Computed values

crystal	symmetry	system	functional	result	lab value
monoclinic V2TiHfO8	Pm, no. 6	-	PBEsol	mass per unit volume 3.800 g/cm^3; average nearest-neighbour interatomic distance 1.830 angstrom; cell parameter a 5.864 angstrom; b-axis lattice constant 3.800 angstrom; c 8.947 angstrom; ∠(a, c) of the conventional cell 90.63 deg	-
(1 1 0)-oriented B3 magnesium monoxide surface	-	9.6 Å film	PBE	electron affinity 2.48 eV	MgO (Fm-3m): electron affinity = 0.85 eV
rhombohedral WSSe	R3m, no. 160	ultrathin sheet, 2 layers	PBE+D3(BJ)	energy of cleavage 0.63 J m-2	-
ScGaO3	R3c	-	HSE06	calculated band gap 5.71 eV	-
tetragonal titanium orthosilicate	I4_1md, no. 109	-	MACE-MPA-0+D3(BJ) (machine-learned potential)	θD from the mean sound velocity 920.4 K	-
monoclinic CrNaF4	P2/m, no. 10	-	PBEsol	average volume per atom 12.8 Å³ per atom	CrNaF4 (P21/c): volume = 12.66 Å³/atom (diffraction)
tetragonal NiRhAs	P4/nmm, no. 129	-	r2SCAN	N(E) within ~0.2 eV of EF 0.149 states/eV per atom	-
hexagonal tungsten(IV) sulfide	P6_3/mmc, no. 194	ultrathin sheet, 1 layer	LDA	electron affinity 4.04 eV	WS2 (R3m): electron affinity = 3.62 eV (film, 1 layer, inverse photoemission with UPS)